Crystal & Symmetry & System & experiment & Method & Remark & Result \\
\hline
Y2AuO2 & I4/mmm & - & - & MACE-MPA-0 (machine-learned potential) & - & lowest zone-center optical phonon frequency (negative if imaginary) 29.83 cm^-1 \\
MgScAu2Si2 & P-6m2 & - & - & vdW-DF-cx & - & DOS near E_F (about ±0.2 eV) 0.347 states/eV per atom \\
Sc2RuCo & No. 225 & - & - & HSE03+SOC & - & calculated bandgap energy 0.00 eV \\
SnPbSi2Te6 & No. 149 & - & - & HLE17 & - & DOS near E_F (about ±0.2 eV) 0.324 states/eV per atom \\
Mg3Ir2Ag & No. 123 & - & - & GGA-PBEsol & - & lowest zone-center optical phonon frequency (negative if imaginary) 86.68 cm^-1; ρ_ab (phonon-limited, 300 K) 6.705 μΩ-cm; ρ_ph(300 K) along c 6.762 μΩ-cm; λ 0.182; electron mean free path (EMFP) at 300 K 20.91 nm \\
PtNi2Si4 & No. 166 & - & - & r2SCAN+rVV10 & - & DOS near E_F (about ±0.2 eV) 0.255 states/eV per atom \\
L12 Ni3Ge & Pm-3m & -4.5% biaxial strain in the (111) plane & - & CHGNet 0.3.0 (machine-learned potential) & without LO-TO splitting & highest phonon wavenumber at q = 0 (without LO–TO splitting) 288 cm^-1 \\
ScTiCu4GeAl & P4/mmm & - & - & HISS & - & DOS near E_F (about ±0.2 eV) 0.276 states/eV per atom \\
rhombohedral perovskite LaGaO3 & - & - & - & HSE06+BSE & - & RI at 589 nm (incl. excitons) 2.183 \\
InAl3As3N & No. 6 & - & - & HSE & - & DOS near E_F (about ±0.2 eV) 0.052 states/eV per atom \\
Cd2OTe & I-42d & +3% biaxial strain in the (001) plane & - & PET-OMat-S (machine-learned potential) & without LO-TO splitting & highest phonon wavenumber at q = 0 (without LO–TO splitting) 360 cm^-1 \\
Mo2Si & I4/mcm & on the lattice of Ta2Si & - & GGA-PBEsol & - & lowest zone-center optical phonon frequency (negative if imaginary) 100.9 cm^-1 \\
In6GaAs7 & No. 160 & - & - & PET-MAD-S 1.6 (machine-learned potential) & - & shear modulus (VRH average) 25.58 GPa; modulus of elasticity (Hill average) 66.63 GPa; c11 95.25 GPa; c12 39.06 GPa; c13 32.61 GPa; c33 107.3 GPa \\
Sn2PtS3Se3 & P3m1 & -1.2% uniaxial strain along [0001] & - & rVV10 & without LO-TO splitting & highest phonon wavenumber at q = 0 (without LO–TO splitting) 300 cm^-1 \\
TaNb2Cr2Mo & No. 65 & biaxial ε_∥ = +1.2%, (010) plane & - & SCAN & - & DOS near E_F (about ±0.2 eV) 0.781 states/eV per atom \\
W2IrRh & No. 123 & - & - & r²SCAN & - & unit-cell edge length a 2.752 Å; cell parameter along the c axis 7.802 Å; mass per unit volume 18.63 g cm⁻³; average nearest-neighbour interatomic distance 2.752 Å \\
K2CdTiO4 & No. 82 & - & - & HSE & - & calculated bandgap energy 4.53 eV \\
Pd5PtAg2 & No. 71 & - & - & PET-MAD-S 1.6 (machine-learned potential) & - & mean atomic volume 15.5 Å^3/atom \\
Li2Ta2SeS3 & No. 156 & - & - & r²SCAN & - & static dielectric constant 14.3 \\
Ag3B & No. 182 & in the Pd3B lattice & - & SCAN & - & DOS near E_F (about ±0.2 eV) 0.169 states/eV per atom \\
NaLaGeO4 & No. 129 & - & - & GGA-PBEsol & - & Debye temperature Θ_D from the average sound velocity 473.8 K \\
Sc4S & No. 166 & under 2 GPa & - & DFT-LDA & - & calculated bandgap energy 0.00 eV \\
SiS2 & P21/c & - & SiS2 (I-42d): volume 21.34 Å³/atom (diffraction) & DFT-LDA & - & mean atomic volume 21.5 Å^3/atom \\
CH5NO2 & No. 7 & - & - & r2SCAN+D3(BJ) & - & mean atomic volume 8.4 Å^3/atom \\
HgGeF6 & No. 148 & - & - & PET-MAD-S 1.6 (machine-learned potential) & - & mean atomic volume 13.4 Å^3/atom \\
BaRh3Al2 & P6/mmm & - & - & SOGGA & - & DOS near E_F (about ±0.2 eV) 0.412 states/eV per atom \\
MgZn4Se3Te2 & Cm & -1% biaxial strain in the (001) plane & - & PET-MAD-S 1.6 (machine-learned potential) & - & energy difference ΔE with respect to the unstrained lattice 1.472 meV atom⁻¹; mean biaxial stress (tension positive) -0.873 GPa \\
Ti3W & No. 63 & - & - & r²SCAN & - & calculated bandgap energy 0.00 eV \\
C2CuN2S2 & No. 14 & - & - & r2SCAN+D3(BJ) & - & lowest zone-center optical phonon frequency (negative if imaginary) 26.93 cm^-1 \\
Pd2RhIn3 & P-3m1 & - & - & HSE12s & - & mean atomic volume 17.0 Å^3/atom \\
Ga4Bi2AsSb & P3m1 & - & - & MACE-MPA-0 (machine-learned potential) & without LO-TO splitting & highest phonon wavenumber at q = 0 (without LO–TO splitting) 220 cm^-1 \\
VPd2Cu & No. 139 & - & - & BLYP & - & DOS near E_F (about ±0.4 eV) 0.808 states/eV per atom; maximum local spin moment 1.207 μ_B \\